First-principles data

Compound & Space group & Case & Method & Remark & Result & experimental value \\
\hline
Hf$_3$Ni$_3$AlGeAs & C222$_1$, no. 20 & - & r2SCAN with the gap of HSE06, with independent particles & - & film's extinction coefficient k at 365 nm 2.47; film's refractive index n at 365 nm 4.02 & - \\
ScGaTi$_2$NbSbO$_{12}$ & Cm, no. 8 & (100) surface plane & DFT (r2SCAN) & - & surface energy 1.13 J/m2 & - \\
Al$_4$TeS$_8$ & F$\bar{4}$3m, no. 216 & - & DFT (r2SCAN) & - & net magnetic moment 0.00 μB/atom & - \\
Cs$_7$Ag$_4$ & C2/m, no. 12 & - & r2SCAN+rVV10, harmonic & - & lowest optical phonon at Γ (negative if imaginary) by r2SCAN 3 cm⁻¹; highest phonon at Γ without the LO shift by r2SCAN 195 cm⁻¹; lowest phonon among the waves that double the cell (negative if imaginary) by r2SCAN 1 cm⁻¹; most imaginary phonon (negative, or 0 if there is none) by r2SCAN 0 cm⁻¹; top of the phonon spectrum by r2SCAN 195 cm⁻¹; mean phonon frequency by r2SCAN 53 cm⁻¹ & - \\
Sr6PbFe4O10Br4Cl2 & Pmm2 & - & r2SCAN+U & - & calculated band gap 2.35 eV & - \\
Ti$_5$Ta$_3$N$_9$ & P1, no. 1 & - & DFT (r2SCAN) & - & net magnetic moment 0.00 μB/atom & - \\
ZrS2 & P-3m1 & - & HSE06+D3 & - & calculated least direct gap 2.21 eV; calculated band gap with spin-orbit coupling 1.37 eV; density 4.02 g/cm³; energy above competing phases -48 meV/atom & band gap = 1.68 eV (C6, indirect), density = 3.87 g/cm³ (hexagonal) \\
Nb$_5$SeS$_4$ & P$\bar{6}$m2, no. 187 & spin-orbit: if heavy & DFT (r2SCAN) & - & resistivity at 300 K of a square wire 8 nm wide in r2SCAN, with any correction for spin-orbit coupling 29.4 μΩ cm & - \\
Ti3NbN4 & I4/mmm & - & linear response in PBEsol & - & electron-phonon coupling λ 0.96 & - \\
TaVCo$_2$Si$_2$ & Pmc2$_1$, no. 26 & - & DFT (r2SCAN) & - & shear modulus 139 GPa; Young's modulus 350 GPa & - \\
AgInTe$_2$ & I$\bar{4}$2d, no. 122 & - & r2SCAN+rVV10 & - & net magnetic moment 0.00 μB/atom & - \\
AgCuRh$_2$O$_4$ & R$\bar{3}$m, no. 166 & - & DFT (r2SCAN) & - & shear modulus 42 GPa; Young's modulus 118 GPa & - \\
PtSnO4 & I41md & - & DFT (r2SCAN) & - & calculated band gap 1.26 eV & - \\
TlInSe2 & Fd-3m & - & r2SCAN, of the electrons alone, at long wavelengths & - & birefringence 0.000; refractive index 3.778 & TlInSe2 (I4/mcm): refractive index = 3.26 (at 1150 nm, along c, Sellmeier fit to earlier ellipsometry data) \\
NaVMo$_2$Se$_6$ & P6$_3$/mcm, no. 193 & - & hybrid DFT (HSE06) & - & calculated least direct gap 1.41 eV & - \\
BaLa$_2$MnTeS$_4$ & I4/mcm, no. 140 & wavelength: 193 & hybrid DFT (HSE06) & - & refractive index at 193 nm on HSE06's bands 2.10; birefringence at 193 nm on HSE06's bands 0.234 & - \\
WCoSn & F$\bar{4}$3m, no. 216 & - & DFT (r2SCAN) & - & net magnetic moment 0.33 μB/atom & - \\
WSi$_2$N$_4$ & P$\bar{6}$m2, no. 187 & - & DD-RSH-CAM with spin-orbit coupling & - & calculated excess of the least direct gap over the band gap by DD-RSH-CAM 0.03 eV & - \\
ZrTe$_2$S & P2$_1$/m, no. 11 & (10$\bar{3}$) surface plane & r2SCAN+D4 & - & work function 4.56 eV & - \\
La$_2$S$_3$ & Pnma, no. 62 & - & TASK & - & calculated excess of the least direct gap over the band gap in TASK 0.00 eV & - \\
RbMn$_4$O$_8$ & C2/m, no. 12 & - & DFT (r2SCAN) & the magnetic order is undecided & net magnetic moment 0.38 μB/atom & - \\
KSr$_3$Ta$_4$O$_{12}$ & P4/mmm, no. 123 & (210) surface plane & DFT (r2SCAN) & - & surface energy 1.26 J/m2 & - \\
MgSi(BO3)F3 & R3 & - & r2SCAN+rVV10 & - & shear modulus 97 GPa; Young's modulus 239 GPa & - \\
Al$_{10}$As$_4$S$_9$ & P6$_3$, no. 173 & - & r2SCAN+rVV10 & - & shear modulus 30 GPa; Young's modulus 72 GPa & - \\